When LaYO2Te in I4mm, No. 107 is calculated with hybrid DFT (HSE06), the CBM effective mass is 3.99 m₀.
When CaCdCu4O6 in Pmm2 (-3% biaxial strain in the (100) plane) is calculated with DFT (LDA), the N(E) within ~0.4 eV of EF is 0.291 states/eV per atom.
We ran hybrid DFT (HSE06) on Au2HgSiS2Se2 in C2, No. 5 and found that its V/N is 29.0 Å³ per atom.
We ran DFT-PBEsol on NbZr2TiN4 in Pmm2, No. 25 (remark: without LO-TO splitting) and found that its highest-frequency Γ mode without LO–TO splitting is 670 cm-1.
We ran DFT (r2SCAN) on YAsO3 in R3m, No. 160 (constrained to the InAsO3 lattice) and found that its calculated bandgap is 4.68 eV.
We ran DFT (r2SCAN) on Sr3BaS4 in Pm-3m, No. 221 and found that its CBM effective mass is 0.43 m₀.
In the lab, unstrained Fe0.5Ni0.5 (alloy, Fm-3m) shows an ordered moment of 2.6 μB (for Fe, neutron diffraction and magnetometry). We ran MS1 on tetrataenite (NiFe) (sheared by +1.2% between the [001] and [100] axes) and found that its N(E) within ~0.2 eV of EF is 0.602 states/eV per atom, its average Fermi velocity is 5.106 10⁵ m/s, its degree of spin polarisation around EF is -48.59 %, its maximum site-projected spin moment is 2.794 μ_B, its strain energy per atom is 0.512 meV per atom and its shear stress σs is 1.245 GPa.
We ran vdW-DF3-opt1 on cubic perovskite lead titanate and found that its lowest zone-center optical phonon frequency (negative if imaginary) is -139.3 cm-1.
When WAl in Fd-3m, No. 227 is calculated with vdW-DF3-opt1, the V/N is 15.0 Å³ per atom.
When AgHg2InSe3S in Cm, No. 8 is calculated with DFT (r2SCAN), the V/N is 27.9 Å³ per atom.
When In2SeBr6 in I4/m, No. 87 is calculated with DFT (LDA), the hole effective mass mh* harmonically averaged over directions is 0.823 m₀, the Hill-averaged shear modulus GH is 7.09 GPa, the aggregate Young's modulus Y (VRH) is 19.54 GPa, the c11 is 45.79 GPa, the c12 is 12.24 GPa and the c13 is 21.29 GPa.
We ran r2SCAN0 on Ag2Cu2TiTe4 in I-42m, No. 121 (+1.5% equibiaxial strain in (001)) and found that its calculated bandgap is 2.43 eV.
When Pd6InSn in Fm-3m, No. 225 is calculated with PET-OMat-S (machine-learned potential), the lowest zone-center optical phonon frequency (negative if imaginary) is 43.88 cm-1.
When BaCaSn2Te4 in P2/m, No. 10 is calculated with DFT-PBEsol, the CBM effective mass is 0.19 m₀.
When NbMoCN in R3m (at 10 GPa) is calculated with DFT (r2SCAN), the V/N is 10.5 Å³ per atom.
When ZnGa2Te2Se2 in C2 is calculated with PBEsol+U+D3(BJ)-ATM (remark: doubtful), the static dielectric constant ε0 is 12.6.
In the lab, FeAsS (P21/c) at ambient pressure shows a band gap of 0.78 eV. We ran DFT (LDA) on arsenopyrite iron arsenic sulfide (under an applied pressure of 4.5 GPa) (remark: doubtful: the k-points may have missed a band edge, or a crossing of bands) and found that its calculated direct band gap is 0.906 eV.
We ran PET-OMAD-S (machine-learned potential) on ZrMoSiGe in Pmm2, No. 25 (remark: doubtful: it relaxed to a cell whose proportions differ from the given one's by over 8%) and found that its lowest zone-center optical phonon frequency (negative if imaginary) is 78.88 cm-1.
We ran DFT (LDA) on Sr2ZnO3 in Immm, No. 71 (remark: doubtful) and found that its hole effective mass mh* harmonically averaged over directions is 1.301 m₀.
When CaAl2SnO6 in R3 is calculated with DFT (r2SCAN) (remark: doubtful), the hole effective mass mh* harmonically averaged over directions is 2.643 m₀.
We ran DFT (r2SCAN) on SnC (tin carbide) in P42/mnm, No. 136 (+1% [001] uniaxial strain) (remark: without LO-TO splitting) and found that its highest-frequency Γ mode without LO–TO splitting is 688 cm-1.
We ran hybrid DFT (HSE06) on Mg3VO4 in P2/c (-1.2% biaxial strain in the (100) plane) and found that its V/N is 9.3 Å³ per atom.
When CsKH2Br4 in I422, No. 97 is calculated with r2SCAN+SOC, the CBM effective mass is 0.38 m₀.
We ran SG4 on Cd2Si2PSbAs2 in C2, No. 5 and found that its V/N is 24.2 Å³ per atom.
When HgMg3TeSe3 in R3m is calculated with MS0, the V/N is 28.7 Å³ per atom.
When Ni6Ge2Si in P-62m, No. 189 (-2% equibiaxial strain in (0001)) is calculated with PET-OMat-S (machine-learned potential), the V/N is 11.8 Å³ per atom.
When ZrTa3Zn2 in Fmm2, No. 42 is calculated with WC, the N(E) within ~0.2 eV of EF is 0.836 states/eV per atom.
When NiNbAl2 in P4/mmm, No. 123 is calculated with DFT-PBEsol, the V/N is 14.2 Å³ per atom.
We ran DFT (LDA) on TiVC in Pmn21, No. 31 and found that its N(E) within ~0.2 eV of EF is 0.533 states/eV per atom.
We ran M06-SX on Y2ScAlN4 in Pmmm, No. 47 and found that its calculated bandgap is 1.74 eV.
When Zr3N4 (I-43d) is measured, the volume is 10.94 Å³/atom (diffraction). When Zr3N4 (zirconium(IV) nitride) in R-3m, No. 166 is calculated with DFT (LDA), the V/N is 11.9 Å³ per atom.
We ran hybrid DFT (HSE06) on SrSc2S4 in I422, No. 97 (remark: doubtful: it includes the strain energy of another functional's geometry) and found that its E_f is -1.97 eV per atom.